Calculated properties

Task: estimate the DFT (r2SCAN) result for monoclinic Sc₃As₂Te in C2/m.
Answer: net magnetization 0.00 μ_B/atom

Q: What does DFT (r2SCAN) give for tetragonal EuCuTeF in P4/nmm (remark: with spin-orbit coupling)?
A: The formation energy with respect to competing phases is 45 meV per atom.

Task: estimate the the Boltzmann equation for a metal (on r2SCAN's electron-phonon coupling, with PBEsol's spin-orbit correction) result for Hf2Nb2C3 in R-3m (spin-orbit: if heavy).
Answer: phonon-limited electrical resistivity at 300 K 21.68 μΩ·cm, lowest principal value of ρe-ph at 300 K from r2SCAN with any correction for spin-orbit interaction 20.50 μΩ·cm, r2SCAN electrical resistivity anisotropy ratio (max/min, including any SOC correction) 1.19, r2SCAN electron mean free path at 300 K, including any spin-orbit correction 9.7 nm, τ_Drude (300 K, r2SCAN, SOC-corrected where applicable) 15.7 fs and r2SCAN resistivity of a square wire of width 8 nm at 300 K, including any spin-orbit correction 42.6 μΩ·cm

Q: What does a fit to the RPA's screening (on r2SCAN's bands) give for trigonal SrGeTeO₆ in P312?
A: The inverse screening length is 1.42 Å⁻¹.

Task: estimate the DFT (r2SCAN) result for the (01-12) surface of GdNi3 in R-3m.
Answer: γ_surf 1.77 J/m^2

Q: What does DFT (r2SCAN) give for orthorhombic Y₄Ni₃Ge in Pmm2?
A: The transport spin polarisation Pt (negative for minority spin) is 0.00 %, the smallest principal plasma frequency is 1.70 eV, the highest Drude plasma frequency along any direction is 3.45 eV, the ρλ figure of merit is 20.4 10⁻¹⁶ Ω m², the resistivity times electron mean free path along the axis where the product is smallest is 15.5 10⁻¹⁶ Ω m² and the ρ × λ (worst-case axis) is 51.2 10⁻¹⁶ Ω m².

Q: What does hybrid DFT (HSE06) give for orthorhombic Ca₂MoO₄ in Pbca?
A: The net magnetization is 0.00 μ_B/atom.

Task: estimate the hybrid DFT (HSE06) result for Zn2TeSe in I-42d.
Answer: calculated Eg 2.22 eV
Experiment gives ZnSe0.5Te0.5 (alloy, F-43m) a band gap of 2.3 eV.

Q: What does r2SCAN+rVV10 give for orthorhombic CsSmMnSe₃ in Cmcm?
A: The enthalpy of formation is -1.69 eV per atom.

Task: estimate the Boltzmann equation in the hybrid HSE06 result for TlPt2Se3 in P-3m1.
Answer: wave-like tunneling fraction of κL at 300 K from the Boltzmann transport equation with HSE06 6.16 %, max/min LTC anisotropy at 300 K (DFT-HSE06 + BTE) 13.49, HSE06 Boltzmann-transport lattice thermal conductivity κl along the poorest-conducting direction at 300 K 0.24 W m⁻¹ K⁻¹, mean frequency-normalised phonon linewidth at 300 K from HSE06 Boltzmann transport 1.79 % and directionally averaged HSE06 κL at 300 K 2.25 W m⁻¹ K⁻¹

Q: What does DFT (r2SCAN) give for the (22-1) surface of Ca2Ge3O8 in C2/m?
A: The γ_surf is 0.92 J/m^2.

Task: estimate the r2SCAN+rVV10 result for Si8Te7Se in R3m.
Answer: enthalpy of formation 0.22 eV per atom

Q: What does Eliashberg theory (on r2SCAN's linear response, with PBEsol's spin-orbit correction) give for BaRhIn3Sn in Pmma?
A: The r2SCAN electronic specific heat coefficient γ, including any spin-orbit correction is 5.83 mJ/(mol K²), the Tc (anisotropic Eliashberg, r2SCAN, any SOC correction included) is 0.0 K, the electron-phonon coupling strength from r²SCAN with any correction for spin-orbit interaction is 0.32, the superconducting critical temperature Tc (isotropic Migdal–Eliashberg, r2SCAN, with any spin–orbit coupling correction) is 0.0 K, the electron–phonon coupling constant times mean square phonon energy is 41.8 meV² and the ω_log (r2SCAN, with any SOC correction) is 8.9 meV.

Q: What does DFT (r2SCAN) give for the (310) face of orthorhombic Ag₇Te₂Br₃ in Cmc2₁?
A: The γ_surf is 0.20 J/m^2.

Q: What does r2SCAN+rVV10 give for monoclinic Cd₂Ge₂Sb₃P in C2?
A: The net magnetization is 0.00 μ_B/atom.

Q: What does Kwant, on bands from HSE06 with spin-orbit coupling give for tetragonal SiO₂ in I4̄2d (remark: or more)?
A: The tunnelling resistance at zero bias is 5 log₁₀ of Ω cm².

Q: What does HSE06+D3 give for tetragonal BiAl₂S₄ in P4/nnc?
A: The calculated Eg is 3.35 eV.

Task: estimate the DFT (r2SCAN) result for monoclinic Fe₅Ni₇ in C2/m.
Answer: net magnetization 1.60 μ_B/atom

Q: What does r2SCAN+rVV10 give for K3VO4 in I-42m?
A: The net magnetization is 0.00 μ_B/atom.

Q: What does r2SCAN+rVV10 give for monoclinic SnTa₂O₆ in C2/c?
A: The volume is 12.8 Å³/atom.
When SnTa2O6 (Cc) is measured, the volume is 12.85 Å³/atom (diffraction).

Task: estimate the r2SCAN, for the best-conducting or the mean polarisation result for hexagonal Zr₅Sb₃S in P6₃/mcm (remark: above a zero of ε1 at 1.09 eV that is too damped to count).
Answer: ħω_p of the lowest plasmon (most conductive polarisation or polarisation average) 17.92 eV

Task: estimate the DFT-PBEsol result for Sc4TiN5 in I4/mmm.
Answer: resistivity ρ at 300 K 24.7 μΩ·cm

Task: estimate the a fit to the RPA's screening (on r2SCAN's bands) result for rhombohedral ZnAlSbTe in R3m.
Answer: inverse screening length 1.14 Å⁻¹

Q: What does DFT (r2SCAN) give for orthorhombic Mo₄N₃ in Imm2?
A: The theoretical density is 9.31 g cm⁻³, the formation energy with respect to competing phases is 4 meV per atom, the cohesive energy is 5.73 eV per atom and the density of states at the Fermi level is 0.41 per eV per atom.

Task: estimate the HSEsol result for rhombohedral CsErSe₂ in R3̄m (remark: 4f levels left out).
Answer: calculated Eg 2.47 eV

Task: estimate the DFT (r2SCAN) result for cubic Cu₂₂Si₇ in Fm3̄m.
Answer: shear modulus 47 GPa and Young's modulus 128 GPa

Task: estimate the DFT (r2SCAN) result for tetragonal KCuO in I4/mmm.
Answer: static dielectric constant ε0 6.2

Q: What does DFT (r2SCAN) give for tetragonal La₄Sn₂Sb in I4̄2d?
A: The theoretical density is 6.44 g cm⁻³, the formation energy with respect to competing phases is 2 meV per atom, the cohesive energy is 4.61 eV per atom and the density of states at the Fermi level is 0.85 per eV per atom.

Q: What does DFT (r2SCAN) give for the (213) face of chalcopyrite ZnSnAs₂ (remark: may be polar)?
A: The γ_surf is 0.81 J/m^2.

Task: estimate the a fit to the RPA's screening (on r2SCAN's bands) result for FeSi-type OsSi in P213.
Answer: inverse screening length 1.51 Å⁻¹

Q: What does DFT (r2SCAN) give for briartite (Cu₂FeGeS₄)?
A: The enthalpy of formation is -0.47 eV per atom.

Q: What does DFT (r2SCAN) give for cubic YB₆ in Pm3̄m?
A: The volume is 9.8 Å³/atom.